First-principles data

## bixbyite indium oxide in Ia-3, at the r2SCAN geometry
r2SCAN with spin-orbit coupling, by independent particles and with the shift to HSE06's gap, at long wavelengths results
refractive index: 1.99
birefringence: 0.000
measured: refractive index = 2.0778 (at 643.8 nm, minimum-deviation prism)

## sellaite (magnesium fluoride)
DFT (PBE) results
remark: of the electrons alone, at long wavelengths
refractive index: 1.42
birefringence: 0.0136
measured: refractive index = 1.389 (polycrystal, at 587.6 nm, hot-pressed), size of the birefringence = 0.012 (single crystal, green light, optically positive)

## lead chlorophosphate (Pb5(PO4)3Cl) in P63/m
PBE0 results
remark: of the electrons alone, at long wavelengths
refractive index: 1.96
birefringence: 0.00483
measured: refractive index = 2.06 (pyromorphite, at 589 nm, mean index), size of the birefringence = 0.01 (pyromorphite, at 589 nm, uniaxial negative)

## rock-salt ytterbium monosulfide
HSE06 hybrid DFT results
remark: of the electrons alone, at long wavelengths
refractive index: 2.50
birefringence: 0.000

## barium chromate(V) (Ba3Cr2O8) in R-3m
PBE+U results
remark: of the electrons alone, at long wavelengths
refractive index: 2.17
birefringence: 0.0624

## c-boron phosphide
RPBE results
remark: of the electrons alone, at long wavelengths
refractive index: 3.02
birefringence: 0.000
measured: refractive index = 3.25 (at 589 nm)

## CdI2-type cobalt(II) bromide
HSEsol results
remark: of the electrons alone, at long wavelengths
refractive index: 1.97
birefringence: 0.286

## spinel zinc gallate
r2SCAN0 results
remark: of the electrons alone, at long wavelengths
refractive index: 1.86
birefringence: 0.000
measured: refractive index = 1.936 (spinel, single crystal, at 800 nm, ellipsometry)